SCAN+rVV10 gives Mg₂BN₂Cl in C2/c, no. 15 (on the lattice of Mg2BN2Br) a calculated min. direct gap of 4.250 eV. r2SCAN predicts that AlBAs2 in P-4m2 (+0.75% biaxial strain in the (001) plane) has a calculated min. direct gap of 0.821 eV. HSEsol predicts that La₂PbSnO₆ in R3̄, no. 148 has a calculated min. direct gap of 3.921 eV. Experiment gives Ga2O3 (C2/m) a smallest direct gap of 4.9 eV (β, ARPES). evGW0@r2SCAN predicts that beta-Ga2O3 in C2/m has a calculated min. direct gap of 4.751 eV. r2SCAN predicts that Cu₈SF₆ in R3̄, no. 148 has a calculated min. direct gap of 0.444 eV. HSE06+D3(BJ) gives Sb4Se4BrCl3 in P3m1 a calculated min. direct gap of 1.448 eV. DD-r2SCANH predicts that BaZnO2 in P3121 has a calculated min. direct gap of 5.029 eV. r2SCAN gives In₄AlAs₅ in R3m, no. 160 a calculated min. direct gap of 0.417 eV. HSE06 gives BaY₂S₂Se₂ in Cccm, no. 66 a calculated min. direct gap of 3.267 eV. HSE06 gives BeZn₂CdSeTe₃ in Pm, no. 6 (at 2 GPa) a calculated min. direct gap of 1.847 eV. PBE0 gives SrCaAl₂Si₂O₈F₂ in C2, no. 5 (-2.25% biaxial strain in the (010) plane) a calculated min. direct gap of 8.115 eV. HSE06 gives RbK₂ReO₄ in I4̄, no. 82 a calculated min. direct gap of 3.520 eV. HISS+SOC predicts that RbCaCO₃F in P6̄m2, no. 187 has a calculated min. direct gap of 7.080 eV. In experiments on unstrained BeO (wurtzite, P63mc), the band gap is 10.6 eV. LDA gives beta-BeO (+2% biaxial strain in the (110) plane) a calculated min. direct gap of 6.791 eV. In the lab, SiC (3C, F-43m) shows a smallest direct gap of 6.0 eV (298 K). PBEsol predicts that SiC in P3m1, no. 156 has a calculated min. direct gap of 2.752 eV. HSE06 predicts that KNbSe₂ in P6₃/mmc, no. 194 has a calculated min. direct gap of 1.376 eV. PBEsol gives BeHgZnTe₃ in Imm2, no. 44 a calculated min. direct gap of 0.831 eV. r2SCAN predicts that TiP₂O₆F₂ in P3̄, no. 147 has a calculated min. direct gap of 3.357 eV. HISS predicts that Be₃Hg₂SSe₄ in R3m, no. 160 has a calculated min. direct gap of 1.151 eV and a mh* (harmonic average over directions) of 0.383 m0. rev-vdW-DF2 predicts that LiO₂Cl in Cmcm, no. 63 (at 2 GPa) has a calculated min. direct gap of 2.509 eV. MS2 gives YVS4 in I41/amd a calculated min. direct gap of 1.051 eV. HSE06 gives Al₆P₅As in P3m1, no. 156 a calculated min. direct gap of 3.033 eV. TM gives Zr₂TiGeO₈ in Imm2, no. 44 a calculated min. direct gap of 2.292 eV. As measured, SnI2 (layered 2H-PbI2 type (1T) monolayer, P-3m1) has a band gap of 2.94 eV (monolayer, film, scanning tunnelling spectroscopy). GW (G0W0@PBE) predicts that SnI₂ in R3̄m, no. 166 (on the lattice of PbI2) has a calculated min. direct gap of 2.753 eV.